Ag2Se (space group Pn-3m)
functional: LDA
calculated Eg (direct): 1.483 eV
lab value: Ag2Se (P212121): band gap = 0.2 eV (polycrystal)

bcc indium metal, initial space group I4/mmm
functional: PBEsol
density of electronic states g(E) within roughly 0.2 eV on either side of the Fermi level: 0.454 states/eV per atom
mean magnitude of the group velocity on the Fermi surface: 15.36 10⁵ m/s
elastic tensor component C11: 42.16 GPa
elastic tensor component C12: 44.99 GPa
elastic tensor component C44: 12.16 GPa
E − E_bcc: 0.00 meV atom⁻¹

MgZnTe2 (space group R3m)
functional: SevenNet-l3i5 (machine-learned potential)
atomic volume: 32.1 Å3/atom

lutetium monoselenide (space group P6₃mc, hexagonal)
functional: PBE
remark: doubtful: it includes the strain energy of another functional's geometry
ΔE relative to the B1 phase: 418.1 meV atom⁻¹

MoSe2, sheet, +0.5% uniaxial strain along a shortest lattice vector
functional: PET-MAD-S 1.6 (machine-learned potential)
strain energy: 0.223 meV atom⁻¹
uniaxial stress as force per unit width (positive for tension): 0.465 N/m

TaNbS2F4 (space group P4/mmm), -1% uniaxial strain along [100]
functional: PBEsol
density of electronic states g(E) within roughly 0.2 eV on either side of the Fermi level: 0.425 states/eV per atom
strain energy: 1.839 meV atom⁻¹
uniaxial stress (tension positive): -2.816 GPa

TiTaAl4 (space group Amm2)
functional: r2SCAN
remark: doubtful: it includes the strain energy of another functional's geometry
formation enthalpy: -0.34 eV per atom

AlGa₃N₄ (space group Cm, monoclinic), ordered Cm structure with 42% unlike-atom pairs
functional: GLLB-SC
calculated band-gap energy: 3.93 eV
lab value: AlGa3N4 (alloy, P63mc): band gap = 3.95 eV (film, 106 nm, 300 K, spectroscopic ellipsometry)